- cubic Ni2TiAl (Fm-3m, #225): vdW-DF2 lattice constant a 5.997 Å; vs experiment: a = 5.87 Å (Cu2AlMn type (L21))
- monoclinic CeWO4Cl (Pc, #7): HSEsol computed E_gap 2.61 eV
- CsCl-type TiOs: optB86b-vdW lattice constant a 3.077 Å; vs experiment: a = 3.077 Å (B2)
- Pd2HfIn (Fm-3m): PET-OMat (a learned potential that was trained on PBE), at its own relaxed structure and not DFT's volume per atom 17.9 Å³/atom
- Li(H2SeO3)(HSeO3) (Pc): BEEF-vdW E_f -1.01 eV/atom; vs experiment: formation enthalpy = -1371.7 kJ/mol (single crystal, 298.15 K, solution calorimetry)
- NaIn(TeO3)2 (Pbca): B3LYP volume per atom 15.9 Å³/atom; vs experiment: volume = 14.96 Å³/atom (298 K, diffraction)
- monoclinic Cs2CO3 (P2_1/c, #14): vdW-DF3-opt2 volume per atom 20.4 Å³/atom; vs experiment: volume = 21.21 Å³/atom (diffraction)
- antiperovskite Fe4N: vdW-DF3-opt2 net spin moment 1.90 Bohr magnetons per atom; vs experiment: saturation moment per atom = 1.8 μB
- cubic Co3O4 (Fd-3m, #227): GGA-PBE (remark: the highest polar mode's) TO phonon frequency at Γ 585 cm^-1
- Pd2MnSn (Fm-3m): HSE06, corrected for spin-orbit coupling E_f -0.72 eV/atom
- auricupride (Cu3Au): HSE06, corrected for spin-orbit coupling E_f -0.08 eV/atom; vs experiment: formation enthalpy = -26.8 kJ/mol (L12)
- tetragonal Cs2Ag2TiS4 (P4_2/mcm, #132): GGA-PBEsol E_f -1.04 eV/atom